DFT results

- 2H-SiC (P63mc), -2.25% uniaxial strain along [11-20]: GFN1-xTB (tight binding) volume 11.2 Å³/atom; vs measured: unstrained SiC (P63mc): volume 10.34 Å³/atom (diffraction)
- GaInO3 (Cm, monoclinic), uniaxial strain ε = -3.6% along [010]: GGA-PBE computed smallest direct gap 1.327 eV; vs measured: unstrained GaInO3 (β-Ga2O3 type, C2/m): band gap 3.3 eV (approximate)
- InAgS2 (P3m1, trigonal): DFT-LDA density of states within about 0.2 eV of the Fermi level 0.169 states/eV per atom, energy relative to the I-42d structure 98.43 meV/atom
- NbTaSc2O8 (P2, monoclinic), uniaxial strain ε = +1.2% along [100]: TPSS (remark: doubtful) hole mass (harmonic mean over directions) 2.696 m_e
- Ag2CuSn (P21/m), +2% biaxial strain in the (001) plane: GGA-PBEsol lattice constant a 4.976 Å, lattice constant b 4.661 Å, lattice constant c 5.842 Å, density 9.757 g/cm³, mean distance to the nearest neighbour 2.764 Å, shortest distance from Ag to its first shell of neighbours 2.730 Å
- Sn3CuZr5 (P6_3/mcm, hexagonal), -3% strain along [11-20], no Poisson relaxation: PET-OMAD-S (machine-learned potential) energy relative to the unstrained cell 12.64 meV/atom, uniaxial stress, positive in tension -6.885 GPa
- MnFeCo2 (P4mm): r²SCAN net moment 2.26 μB/atom
- Ti2ZrBa3O9 (Amm2, orthorhombic): TPSS volume 13.8 Å³/atom
- zincblende WC: RPBE volume 13.2 Å³/atom; vs measured: WC (P-6m2): volume 10.38 Å³/atom (diffraction)
- GaIn2P3 (P3m1, trigonal), at the lattice parameters of In2GaAs3: HSE computed band gap 0.82 eV
- Ag3LiCl4 (C2/m, monoclinic): MACE-MPA-0 (machine-learned potential) lowest optical phonon at the zone centre (negative if imaginary) 16.61 cm⁻¹
- VBiTe4 (P-6m2, hexagonal), at the lattice parameters of BiTaTe4: PBE+D3(BJ) net moment 0.15 μB/atom
- Al2PAs (P-4m2, tetragonal): GGA-PBE static permittivity 11.0
- GaInS2 (I222, orthorhombic): GGA-PBE (remark: doubtful: the gap is so narrow that the bands may be inverted) mean electron mass 0.38 m_e
- KNbO3 (P4mm), +0.8% uniaxial strain along [100]: HSE computed smallest direct gap 3.760 eV
- PdSb (P6_3/mmc, hexagonal), from an initial WZ structure: GGA-PBEsol (remark: doubtful) mean Fermi velocity 6.515 10⁵ m/s